First-principles data

Nb₂TaN₃ (space group P2₁/m), -2% uniaxial deformation along [001] by DFT-r2SCAN → mean atomic volume 10.7 Å^3/atom
MgGeN₂ (space group P3m1), under biaxial strain of -2% in the (0001) plane by MACE-MPA-0 (machine-learned potential) → mean atomic volume 12.1 Å^3/atom
Cu₇Ag₂NiPt₂ (space group Pmmm), pressure: 4 GPa by MACE-MPA-0 (machine-learned potential) → mean atomic volume 13.2 Å^3/atom
Ti₃PdGe₂Si₂ (space group Pm) by MACE-MPA-0 (machine-learned potential) → mean atomic volume 16.2 Å^3/atom
half-Heusler BiCuMg, under biaxial strain of +0.75% in the (110) plane by PET-OMAD-S (machine-learned potential) → mean atomic volume 21.4 Å^3/atom
Al₃Ga₃AsP₅ (space group P1), pressure: 2 GPa by SevenNet-l3i5 (machine-learned potential) → mean atomic volume 20.7 Å^3/atom
Ag3SbTe4 (space group Pm-3m) by PET-OMat-S (machine-learned potential) → mean atomic volume 26.8 Å^3/atom
NiFe₂ (space group C2/m) by MACE-MPA-0 (machine-learned potential) → mean atomic volume 11.6 Å^3/atom
Ge₂Ga₂Te₅ (space group P3̄m1), under biaxial strain of +1.6% in the (0001) plane by rev-vdW-DF2 → mean atomic volume 27.4 Å^3/atom
Cr₂MnS₄ (space group C2/m) by DFT-PBEsol → mean atomic volume 15.8 Å^3/atom [measured: Cr2MnS4 (Fd-3m): volume 18.45 Å³/atom (diffraction)]
ordered Cr₂S₁.₅Se₁.₅ (space group R3), +0.8% uniaxial deformation along [0001] by DFT-PBEsol → mean atomic volume 17.1 Å^3/atom
SnIn₂CdSb₄ (space group Cm), under biaxial strain of -0.75% in the (001) plane by PET-OMAD-S (machine-learned potential) → mean atomic volume 34.1 Å^3/atom
AlGa₄ScN₆ (space group P3m1) by DFT-PBE → mean atomic volume 12.1 Å^3/atom
cubic TiSrO₃, under biaxial strain of -4.5% in the (001) plane by DFT-PBE → mean atomic volume 11.5 Å^3/atom [measured: unstrained TiSrO3 (Pm-3m): volume 11.85 Å³/atom (diffraction)]
Ge2C (space group P3m1) by DFT-PBE → mean atomic volume 15.1 Å^3/atom
Ni3Cu4 (space group I4/mmm), at 16 GPa by MACE-MPA-0 (machine-learned potential) → mean atomic volume 10.6 Å^3/atom
CoTe (space group P6₃/mmc), pressure: 1 GPa by PET-OMat-S (machine-learned potential) → mean atomic volume 17.3 Å^3/atom
Sc₃LiNa₂S₆ (space group P2/m), pressure: 20 GPa by RPBE → mean atomic volume 15.7 Å^3/atom
MgSnN2 (space group P3m1) by WC → mean atomic volume 14.5 Å^3/atom
rock-salt GeC, under biaxial strain of +3% in the (001) plane by LAK → mean atomic volume 10.8 Å^3/atom
enargite (Cu₃AsS₄), under biaxial strain of +0.75% in the (001) plane by DFT-PBEsol → mean atomic volume 17.9 Å^3/atom [measured: unstrained Cu3AsS4 (Pmn21): volume 18.46 Å³/atom (diffraction)]
ordered Sn₀.₂₅Si₀.₇₅O₂ (space group Cmmm), Cmmm ordered phase by rigid-ion Morse (force field) → mean atomic volume 9.2 Å^3/atom
Sn2S3Te (space group R-3m) by DFT-PBEsol → mean atomic volume 25.5 Å^3/atom
GaSc₂BN₄ (space group Imm2) by DFT-PBEsol → mean atomic volume 10.1 Å^3/atom